Simulation summary

trigonal HfZrN (space group P3m1) by r²SCAN => volume per atom 16 Å³ per atom
trigonal Pb₃SiO₈ (space group P3₂21) by r²SCAN => volume per atom 13 Å³ per atom
GeAs4Te7 (space group P-3m1) by vdW-DF-cx => volume per atom 27 Å³ per atom
Sc4AsTe3 (space group P-3m1) by r2SCAN+rVV10 => volume per atom 24 Å³ per atom
cubic Mg₃InN (space group Pm3̄m) by r²SCAN => volume per atom 17 Å³ per atom
monoclinic KTaS₅ (space group P2₁/c) by r2SCANh => volume per atom 24 Å³ per atom; vs measured: volume = 23.05 Å³/atom (diffraction)
monoclinic YMoN₃ (space group C2/c) by r2SCAN+rVV10 => volume per atom 14 Å³ per atom
orthorhombic ScInSe₃ (space group Cmc2₁) by r2SCAN+rVV10 => volume per atom 26 Å³ per atom
cubic ordered GaSb₀.₂₅As₀.₇₅ (space group P4̄3m) by r2SCAN+rVV10 => volume per atom 24 Å³ per atom
trigonal Y₂N (space group P3̄m1) by vdW-DF-cx => volume per atom 21 Å³ per atom
cubic YMgNi₄ (space group F4̄3m) by r²SCAN => volume per atom 14 Å³ per atom
orthorhombic Mo₃Cr₂MnB₄ (space group Amm2) by r²SCAN => volume per atom 10 Å³ per atom